Calculated properties

tetragonal MgCu2Se2 (P-4m2) by rSCAN → volume per atom 20 Å³/atom
orthorhombic CoPtPdNi (Pmmm) by DFT (PBEsol) → volume per atom 13 Å³/atom
hexagonal Tl (P63/mmc) by PET-OMat-S (machine-learned potential) → volume per atom 32 Å³/atom [measured: volume 28.04 Å³/atom (5 K, diffraction)]
SnHfSiO6 (P2), at 1.5 GPa by DFT (PBEsol) → volume per atom 20 Å³/atom
hexagonal Fe2SbTe (P-6m2), under uniaxial strain of +1.6% in the [0001] direction by DFT (PBEsol) → volume per atom 17 Å³/atom
orthorhombic KBiHf2O6 (Pmm2), under uniaxial strain of +1.5% in the [010] direction by DFT (PBE) → volume per atom 14 Å³/atom
orthorhombic Er5Co2Al2 (Pbam) by DFT (PBE) → volume per atom 22 Å³/atom
TaNbN2 (P-6), +3% uniaxial strain along [0001] by PET-OMAD-S (machine-learned potential) → volume per atom 11 Å³/atom
WC-type HfS by DFT (PBEsol) → volume per atom 17 Å³/atom
tetragonal LaCo2B2 (I4/mmm) by DFT-LDA → volume per atom 13 Å³/atom
cubic perovskite PbSnO3 by PW91 → volume per atom 14 Å³/atom [measured: PbSnO3 (Fd-3m): volume 15.39 Å³/atom (diffraction)]
BaS3 (P-421m) by PET-OMat-S (machine-learned potential) → volume per atom 26 Å³/atom [measured: BaS3 (P21212): volume 24.16 Å³/atom (diffraction)]